We ran rVV10 on C4H6AuF6N2P (space group Pa-3) (-1% uniaxial strain along [110]) (remark: doubtful: the cell may not be fully relaxed) and found that its strain energy is 0.085 meV atom⁻¹. When intermetallic MgNi2Ga (space group P42/mmc) is calculated with DFT-LDA (remark: doubtful: it includes the strain energy of another functional's geometry), the ΔH_f is -0.27 eV/atom. When ordered Mg0.5Zn0.5Al2O4 (space group F-43m) (at 8 GPa) is calculated with r²SCAN, the length of lattice vector a is 7.984 Å, the D_calc is 4.249 g/cm^3, the average nearest-neighbor distance ⟨d_NN⟩ is 1.896 Å and the average Mg-site bond length (4 nearest neighbors) is 1.912 Å. When sodium barium phosphide (NaBaP) (space group F-43m) is calculated with DFT-LDA, the volume per atom is 30.6 Å3/atom. In the lab, NaBaP (P-62m) shows a volume of 28.37 Å³/atom (diffraction).